Calculated properties

trigonal Mg₃Pd₄Al₂ in P3̄m1, (101̄1)-oriented surface, film 10.3 angstroms in thickness
functional: hybrid DFT (HSE06)
calculated VBM–CBM gap: 0.00 eV

hexagonal NaBC in P6₃/mmc, (112̄0)-oriented surface, film 4.2 angstroms in thickness
functional: HISS
calculated VBM–CBM gap: 1.62 eV

V2Sn in I4/mmm
functional: PBEsol+DMFT
calculated VBM–CBM gap: 0.00 eV

cubic Ca₈PN₄ in F4̄3m, (001)-oriented surface, film 5.2 angstroms in thickness
functional: vdW-DF-C09
calculated VBM–CBM gap: 0.00 eV

hexagonal V₄InC₂Sb in P6̄m2, (112̄0)-oriented surface, film 6.1 angstroms in thickness
functional: HISS
calculated VBM–CBM gap: 0.00 eV

orthorhombic La₃Al₂Sn₂ in Immm, (100)-oriented surface, film 4.4 angstroms in thickness
functional: HSEsol
calculated VBM–CBM gap: 0.00 eV

trigonal SnPt₂Se₆ in P3̄1m, ultrathin sheet, 2 monolayers
functional: HSEsol
calculated VBM–CBM gap: 1.89 eV

triclinic PdAg₂GaF₆ in P1̄, (110)-oriented surface, film 6.5 angstroms in thickness
functional: HSE12s
calculated VBM–CBM gap: 0.00 eV

tetragonal Zr₂TiGa₂ in P4/mbm, (101)-oriented surface, film 5.0 angstroms in thickness
functional: PBEsol+DMFT
calculated VBM–CBM gap: 0.00 eV

rhombohedral CsRhSe₂ in R3̄m
functional: DFT (r2SCAN)
calculated VBM–CBM gap: 1.06 eV

trigonal Ag₂CrO₂ in P3̄m1
functional: r²SCAN+SOC
calculated VBM–CBM gap: 0.00 eV

tetragonal TaCu₂Zn₃ in P4/mmm, (110)-oriented surface, film 8.0 angstroms in thickness
functional: HSEsol+SOC
calculated VBM–CBM gap: 0.00 eV

Y2CF2 in P-3m1, (11-20) surface, 7.3 Å film
functional: HSE03+SOC
calculated VBM–CBM gap: 1.65 eV

tetragonal CrPt₅ in P4/mmm, (110)-oriented surface, film 3.8 angstroms in thickness
functional: DFT (PBEsol)
calculated VBM–CBM gap: 0.00 eV

hexagonal molybdenum ditelluride in P6̄m2, ultrathin sheet, 4 monolayers
functional: hybrid DFT (HSE06)
calculated VBM–CBM gap: 1.37 eV
measured: MoTe2 (2H, P63/mmc): optical gap = 0.96 eV (few layers, film, 3 layers, 8 K, FTIR transmittance)

MgCd₂S₃, film with its surfaces parallel to the (101̄0) planes, slab thickness ca. 10 Å, Miller indices {211} referred to the underlying cubic lattice
functional: N12-SX
calculated VBM–CBM gap: 1.50 eV